| Crystal | Symmetry | System | Theory | Remark | Result | experiment |
|---|---|---|---|---|---|---|
| MoWTaN3 | No. 156 | O replacing N (O_N) (next to 3 Mo and 3 Ta), 1 out of 12 | DFT-PBEsol | doubtful: it includes the strain energy of another functional's geometry | energy of substitution -0.6 eV | - |
| ordered In0.5Ga0.5Se | No. 156 | 2D sheet, 2-layer-thick film | PBEsol+D3 | doubtful | electron affinity χ 4.4 eV | - |
| MgZnTe2 | R3m | In substituting for Zn, 1 in 7 | MACE-MPA-0+D3(BJ) (machine-learned potential) | - | energy of substitution 0.5 eV | - |
| polar orthorhombic ZrO2 | - | (100) surface, 10.5-Å-thick slab | DFT-PBE | - | ionization potential (IP) 7.3 eV | - |
| ordered Ge0.875Si0.125 | No. 160 | neutral Ge vacancy (V_Ge) (site 3 of 7), Ge-rich limit, 32-atom supercell | DFT (r2SCAN) | doubtful | energy of formation 2.5 eV | - |
| IrRh3O8 | No. 12 | Al replacing Rh (Al_Rh) (site 1 of 2), 1 out of 6 | DFT-PBE | - | energy of substitution -4.9 eV | - |
| LiGaC | F-43m | - | DFT-PBEsol | doubtful | unit-cell parameter a 4.933 Å; average nearest-neighbor distance ⟨dNN⟩ 2.136 Å; avg. distance from Ga to its 4 NNs 2.136 Å | - |
| Al2B2P3N | No. 44 | - | PBE+D3(BJ) | - | mean nearest-neighbour (NN) separation for phosphorus 2.022 Å | - |
| AlMg4Sb | No. 166 | - | PET-MAD-S 1.6 (machine-learned potential) | - | atomic volume 25 Å³ per atom | - |
| ordered Ga0.5Al0.5Bi | No. 156 | - | SevenNet-l3i5 (machine-learned potential) | without LO-TO splitting | highest Γ-point phonon frequency 202 cm⁻¹ | - |
| Mo2W3C2P3 | No. 156 | - | SCAN | - | density of states N(E) averaged over approximately EF ± 0.4 eV 0.358 states/eV per atom | - |
| Cu2As | No. 129 | (100) surface, 9.4-Å-thick slab | DFT (r2SCAN) | - | WF 4.9 eV | - |
| In2SbBi | - | Ge replacing Bi (Ge_Bi) (site 2 of 3) in a sheet, 1 out of 6 | DFT (r2SCAN) | doubtful | density of states N(E) averaged over approximately EF ± 0.4 eV 0.318 states/eV per atom | - |
| C5Si | No. 156 | +0.75% biaxial strain in the (0001) plane ({111} of the parent cubic lattice) | DFT-PBEsol | - | calculated largest energy gap near the Fermi level 1.180 eV; calculated energy separation between the highest filled and lowest empty states 1.180 eV | - |
| WS2 | No. 194 | 2D sheet, 4-layer-thick film | HSE06@PBE | - | electron affinity χ 3.7 eV | WS2 (R3m): electron affinity 3.62 eV (film, 1 layer, inverse photoemission with UPS) |
| ordered Ge0.8Si0.2 | No. 2 | neutral Ge vacancy (V_Ge) (site 1 of 4), periodic cell with 30 atoms | DFT (LDA) | - | calculated energy separation between the highest filled and lowest empty states 0.000 eV | - |